{"formula": "NiAuSn2", "sg": "P-3m1, trigonal", "xc": "DFT-r2SCAN", "average volume per atom [A^3/atom]": 19.5}
{"formula": "α-magnesium sulphate", "case": "P = 5 GPa", "xc": "DFT-PBEsol", "bulk modulus B [GPa]": 95, "observed": "MgSO4 (Cmcm): bulk modulus 64.11 GPa (neutron powder diffraction to 6.4 GPa at room temperature)"}
{"formula": "CsAgTe", "sg": "P63/mmc, hexagonal", "xc": "HSEsol", "calculated smallest direct gap [eV]": 1.384}
{"formula": "ordered GeSe0.75Te0.25", "sg": "Cmmm, orthorhombic", "xc": "SevenNet-l3i5 (machine-learned potential)", "remark": "without LO-TO splitting", "top zone-centre optical mode [1/cm]": 170}
{"formula": "β-vanadia", "case": "under uniaxial strain of -1.2% in the [100] direction", "xc": "HSE06+D3(BJ)", "average volume per atom [A^3/atom]": 11.1, "observed": "unstrained V2O5 (Pmmn): volume 12.80 Å³/atom (292 K, diffraction)"}
{"formula": "ordered Mg0.5Zn0.5SnAs2", "sg": "Pc, monoclinic", "xc": "DFT-r2SCAN", "average volume per atom [A^3/atom]": 26.5}
{"formula": "HfW2S6", "sg": "P-31m, trigonal", "xc": "rVV10", "remark": "without LO-TO splitting", "top zone-centre optical mode [1/cm]": 355}
{"formula": "methane", "sg": "C2/c, monoclinic", "case": "P = 2 GPa", "xc": "HSE06+D3", "calculated band gap [eV]": 9.55}
{"formula": "NbPt2Zn3", "sg": "P4/mmm", "xc": "AM05", "formation energy per atom [eV atom⁻¹]": -0.37}
{"formula": "BaNiLiGa", "sg": "R3m", "xc": "DFT-r2SCAN", "remark": "doubtful", "length of lattice vector c [Å]": 16.78}
{"formula": "BeZnS2", "sg": "Pmc21, orthorhombic", "xc": "PET-OMAD-S+D3(BJ) (machine-learned potential)", "bulk modulus B [GPa]": 89}
{"formula": "ordered Sn0.25Ge0.375Si0.375", "sg": "Pm, monoclinic", "xc": "DFT-r2SCAN", "formation energy per atom [eV atom⁻¹]": 0.09}